Calculations on paraelectric LN [R-3c] with SevenNet-0 (machine-learned potential) yield a heat of formation of -2.5 eV per atom. Experimentally, LiNbO3 (hexagonal, R3c) has a formation enthalpy of -1365.2 kJ/mol (298 K). Calculations on the (11-20) facet of AlGaP<sub>2</sub> [P3m1] (7.8 Å film) with HSE06@PBE yield an ionization energy of 6.2 eV. Calculations on a neutral indium vacancy (3-fold site) in CIn<sub>2</sub>Te [R3m] (28-atom cell, from the pure elements) with DFT (PBE) yield a formation enthalpy of 3.2 eV. With DFT (PBEsol), we obtain for a substitutional tin impurity at the indium site in GaInN<sub>2</sub> [P3m1] (1 in 9) a theoretical widest gap in the density of states around E<sub>F</sub> of 0.270 eV and a theoretical energy separation between the highest filled and lowest empty states of 0.000 eV. In the lab, In0.5Ga0.5N (alloy, wurtzite, P63mc) shows a band gap of 1.75 eV (film, 295 K, optical absorption). With DFT (PBE), we obtain for CdSnSb2 [R3m] a mean density of states in a window of roughly ±0.2 eV centred on E<sub>F</sub> of 0.239 states/eV per atom and an average Fermi velocity of 4.323 10⁵ m/s. With AM05, we obtain for the (10-10) surface of MgIn5 [P-62m] (10.1 Å film) a work function Φ of 3.8 eV. With r2SCAN meta-GGA, we obtain for a two-dimensional crystal of titanium(IV) sulfide (TiS<sub>2</sub>) [P-3m1] (2 layers) a work function Φ of 5.9 eV. Calculations on the (001) facet of monteponite (cadmium(II) oxide) (4.7 Å film) with DFT (PBEsol) yield a mean density of states in a window of roughly ±0.2 eV centred on E<sub>F</sub> of 0.073 states/eV per atom.